First-principles data

1. Sr3MgIn2 (P4/mmm): HSE06 calculated bandgap 0.00 eV
2. BaPt$_4$In$_6$(001) surface (No. 121), 5.0 Å film: HSE12 calculated bandgap 0.00 eV
3. Sc2S3 (Fddd), (010) surface, 10.3 Å film: HISS calculated bandgap 2.65 eV [measured: bulk Sc2S3 (Fddd): band gap = 2.8 eV]
4. Hf$_4$PtS$_{10}$ (No. 12), isolated sheet, 1 layer: rVV10 calculated bandgap 1.20 eV
5. ZnCdHg$_8$S$_4$Se$_6$ (No. 21): HSE06 calculated bandgap 0.28 eV
6. CuAgHgSnTe4 (C2): HSE06 calculated bandgap 0.31 eV
7. PtPd$_5$GeSi$_2$ (No. 38): r2SCAN calculated bandgap 0.00 eV
8. Pt$_2$AgSe$_3$ (No. 164): B1WC (remark: doubtful) calculated bandgap 0.75 eV
9. Ba$_8$Au$_2$P(100) surface (No. 12), 19.9 Å film: HSE06 calculated bandgap 0.00 eV
10. Ti$_4$FeNi(110) surface (No. 123), 8.4 Å film: r2SCAN calculated bandgap 0.00 eV
11. MgAgCl3 (R-3), (11-20) surface, 6.5 Å film: HISS calculated bandgap 5.34 eV
12. ScSeS(001) surface (No. 12), 15.1 Å film: HSE06 calculated bandgap 1.58 eV
13. Ni3AuSn6 (R-3m): PBEsol calculated bandgap 0.00 eV
14. MgHf$_2$Ni$_2$(100) surface (No. 127), 3.6 Å film: r2SCAN+rVV10 calculated bandgap 0.00 eV
15. Fe$_2$CoNiGe$_8$ (No. 71): HSE06 calculated bandgap 0.00 eV
16. AgIn4 (I4/mmm), (110) surface, 9.3 Å film: HSE06 calculated bandgap 0.00 eV
17. CaYPt$_4$In$_2$(11$\bar{2}$0) surface (No. 187), 4.5 Å film: HSE06 calculated bandgap 0.00 eV
18. LaPtAlSi2 (I4mm), (100) surface, 6.5 Å film: PBEsol calculated bandgap 0.00 eV
19. CuBiSeTe (No. 166): HSE06+D3 calculated bandgap 0.96 eV
20. SrCaNi$_3$(11$\bar{2}$0) surface (No. 156), 8.0 Å film: LDA calculated bandgap 0.00 eV
21. Zr$_2$ZnAl(010) surface (No. 38), 8.4 Å film: r2SCAN calculated bandgap 0.00 eV
22. LaZnPS(11$\bar{2}$0) surface (No. 166), 10.8 Å film: HISS calculated bandgap 2.22 eV
23. InAl$_2$P$_3$ (No. 9): HSE06 calculated bandgap 2.31 eV
24. YPdAl(001) surface (No. 62), 11.5 Å film: HSE06 calculated bandgap 0.00 eV
25. WRuGe$_2$(110) surface (No. 225), 4.3 Å film: HSEsol+SOC calculated bandgap 0.00 eV
26. BaSrIn$_2$Al$_2$Te$_8$ (No. 89): HSE06 calculated bandgap 1.59 eV
27. Mo$_4$Al$_3$SiGe$_4$ (No. 44): r2SCAN+rVV10 calculated bandgap 0.00 eV
28. Fr$_4$K$_2$ICl$_5$ (No. 164): HSE06 calculated bandgap 4.41 eV
29. Y$_4$AlSe$_2$ (No. 63): PBEsol calculated bandgap 0.00 eV
30. LaYCu$_2$S$_2$Te$_2$ (No. 7): r2SCAN+SOC calculated bandgap 0.57 eV
31. orthorhombic indium monosulfide: HSE06 calculated bandgap 1.61 eV [measured: band gap = 1.9 eV (single crystal, 300 K, optical measurements)]
32. TaNbW$_2$ (No. 99): HSE06 calculated bandgap 0.00 eV